{"compound": "ZrBaTeO₆", "space_group": "P3̄1c, #163", "method": "an estimate of Ce³⁺'s light (PBEsol ΔSCF and a learned potential's force constants)", "Ce(III) luminescence Stokes shift (est.) [eV]": 0.42, "estimated PL linewidth of each Ce(III) doublet component at T = 300 K [meV]": 286}